At the SevenNet-l3i5 (machine-learned potential) level, NiCoGe2Si2 (R3m) shows a frequency of the lowest Γ-point optical mode (negative values denote imaginary frequencies) of 74.46 1/cm. According to r²SCAN, TiW3 (P2/m) has a bulk resistivity at room temperature of 12.9 uOhm cm. At the PET-OMat-S (machine-learned potential) level, MgPtIn (F-43m) shows an average volume per atom of 21.7 Å³/atom. At the PET-OMat-S (machine-learned potential) level, Cu3InAl2 (P4/mmm) shows an average volume per atom of 14.7 Å³/atom. According to WC, LaY4Ta2O12 (Cm) (remark: doubtful: it includes the strain energy of another functional's geometry) has a ΔHf of -3.48 eV atom⁻¹. At the SevenNet-0 (machine-learned potential) level, In3GaSbAs3 (Amm2) (+3.6% isotropic strain within the (100) plane) (remark: without LO-TO splitting) shows a highest phonon wavenumber at q = 0 (without LO–TO splitting) of 181 1/cm. According to GGA-PBEsol, SrCaPt3Zn (R3m) (uniaxially strained by -1.5% along [1-100]) has a frequency of the lowest Γ-point optical mode (negative values denote imaginary frequencies) of 75.35 1/cm. At the r²SCAN level, SnGeN2 (I-42d) (at the lattice parameters of ZnGeN2) shows a mean nearest-neighbour distance of 1.864 angstrom. According to r²SCAN-L, L21 MnCo2Al has an average volume per atom of 11.4 Å³/atom. According to PET-OMat-S (machine-learned potential), open-framework Si (Si24) (Cmcm) has an average lattice thermal conductivity at 300 K of 56.82 W m-1 K-1 and a Tr(κL)/3 at 300 K with zero isotopic mass variance of 58.97 W m-1 K-1. When Si (Fd-3m) is measured, the thermal conductivity is 150 W/(m K) (bulk). At the optB88-vdW level, BaMgAl3 (I-4m2) (uniaxially strained by -1% along [100]) shows an electronic density of states near the Fermi level (within about 0.2 eV) of 0.353 states/eV per atom, an energy difference ΔE with respect to the unstrained lattice of 0.530 meV per atom and a uniaxial normal stress (compression negative) of -0.703 GPa. At the GGA-PBEsol level, macedonite (PbTiO3) (remark: without LO-TO splitting) shows a highest phonon wavenumber at q = 0 (without LO–TO splitting) of 677 1/cm. In the lab, it shows a highest zone-centre phonon of 626.8 cm⁻¹ (tetragonal perovskite, ceramic, 300 K, unpolarised Raman). According to GGA-PBEsol, Ca2MgSe3 (P-3m1) has a ΔHf of -1.77 eV atom⁻¹. At the r²SCAN level, Rb5CuSbAs (R3m) (at the lattice parameters of Cs5CuSbAs) shows a theoretical min. direct gap of 0.777 eV. At the SOGGA level, Rh2Au3 (I4/mmm) shows an average volume per atom of 15.4 Å³/atom. At the r²SCAN level, MgCdHg3Te5 (R3m) shows an average volume per atom of 35.1 Å³/atom.